Calculated properties

PET-MAD-S 1.6 (machine-learned potential) predicts that WCu2Al8 [C2/m] has a lowest optical phonon frequency at Γ (imaginary shown as negative) of 74.44 cm^-1. rSCAN gives rock-salt InN [Fm-3m] (under an applied pressure of 1 GPa) a volume of 12.5 Å^3/atom. Experiment gives InN (P63mc) at ambient pressure a volume of 15.39 Å³/atom (diffraction). DFT-LDA predicts that Ni3P2 [P4/mbm] (under an applied pressure of 6 GPa) has a density of electronic states g(E) within roughly 0.2 eV on either side of the Fermi level of 0.258 states/eV per atom. HSE06+D3 predicts that COSe [R3m] (lattice parameters set to COS values) has a calculated direct band gap of 5.292 eV, a Hill-averaged shear modulus G_H of 4.38 GPa, a VRH Young's modulus of 11.26 GPa, a C11 of 12.16 GPa, a C12 of 5.19 GPa and a C13 of 2.37 GPa. GGA-PBEsol predicts that HfVO4 [C2/m] ((001) in-plane biaxial strain of +0.8%) has a calculated band gap of 0.24 eV. r2SCAN meta-GGA gives Cu8Ga [I4/mmm] (-1% uniaxial strain along [001]) a volume of 11.8 Å^3/atom. MS-PBEl predicts that CaAgAs [P-62m] has a volume of 21.7 Å^3/atom. Measurements on it find a volume of 21.32 Å³/atom (diffraction). MS-B86bl predicts that TiIrCo4 [F-43m] (-1.2% [001] uniaxial strain) (remark: doubtful) has a density of electronic states g(E) within roughly 0.2 eV on either side of the Fermi level of 0.918 states/eV per atom, a spin polarisation near the Fermi level of -49.39 % and a max. atomic spin moment m_s of 1.646 Bohr magnetons. SevenNet-0 (machine-learned potential) gives CdSnSe [R3m] (remark: doubtful: it relaxed to a cell whose proportions differ from the given one's by over 8%) a Hill-averaged shear modulus G_H of 5.65 GPa, a VRH Young's modulus of 15.71 GPa, a C11 of 35.60 GPa, a C12 of 19.26 GPa, a C13 of 9.75 GPa and a C33 of 69.50 GPa. GGA-PBEsol gives YPd2Ge2 [P4/nmm] (remark: without LO-TO splitting) a maximum zone-center phonon frequency (no LO-TO splitting) of 262 cm^-1. r2SCAN+D3(BJ) gives Sb3S3O2 [I4/mmm] ((001) in-plane biaxial strain of -1.5%) a lattice constant a of 3.762 Å, a c lattice constant of 41.53 Å, a crystal density of 5.576 g cm⁻³, an average nearest-neighbor distance of 2.318 Å, a minimum first-shell coordination distance d_min of Sb of 2.251 Å and a longest Sb–neighbour distance in the first coordination sphere of 2.676 Å. r2SCAN+D3(BJ) gives ZrTe5 [Cmcm] (shear strain of +0.75% between the [001] and [010] directions) an average nearest-neighbor distance of 2.885 Å, a minimum first-shell coordination distance d_min of Zr of 2.962 Å and a longest Zr–neighbour distance in the first coordination sphere of 2.998 Å. BEEF-vdW gives Rb2AlF6 [P-3m1] (under an applied pressure of 15 GPa) a volume of 12.8 Å^3/atom. G0W0+BSE gives Pb2AlTaO6 [P4/mmm] (lattice parameters set to Pb2FeTaO6 values) a median optical transition energy of 6.278 eV. GGA-PBEsol gives WIr2 [C2/m] a Debye temperature Θ_D from the average sound velocity of 401.2 K. HSE06@PBE gives PbZnSeTe [P3m1] (lattice parameters set to PbCdSeTe values) a calculated direct band gap of 1.367 eV. vdW-DF-cx predicts that Mo4SiC2P [P-6m2] has a density of electronic states g(E) within roughly 0.2 eV on either side of the Fermi level of 0.648 states/eV per atom. GGA-PBEsol gives PbS2 [P4/nmm] a crystal density of 6.965 g cm⁻³, an average nearest-neighbor distance of 2.750 Å, a lattice constant a of 3.732 Å, a c lattice constant of 9.291 Å and an average Pb-site bond length (9 nearest neighbors) of 3.024 Å. MACE-MPA-0+D3(BJ) (machine-learned potential) predicts that NbCl5 [P6_3/mmc] has a ΔE_f of -1.42 eV/atom. As measured, NbCl5 (C2/m) has a formation enthalpy of -797.7 kJ/mol (at 298 K). r2SCAN meta-GGA predicts that CoAuSn [I4/mmm] has a volume of 17.1 Å^3/atom. GGA-PBEsol gives Co3Ni5Si4 [P3m1] a density of electronic states g(E) within roughly 0.4 eV on either side of the Fermi level of 0.667 states/eV per atom, a spin polarisation near the Fermi level of -1.21 % and a max. atomic spin moment m_s of 0.074 Bohr magnetons. SevenNet-l3i5 (machine-learned potential) predicts that Ba3OS2 [P-3m1] (ordered P3m1 structure with 33% unlike-atom pairs) has a total energy with respect to the P-3m1 configuration with 33% unlike-atom pairs of 0.001 meV atom⁻¹. HSE06 hybrid DFT gives Mg2TiO4 [Imma] a calculated band gap of 5.19 eV. HSE06 hybrid DFT predicts that BaZrS3 [I4/mcm] has a volume of 24.8 Å^3/atom.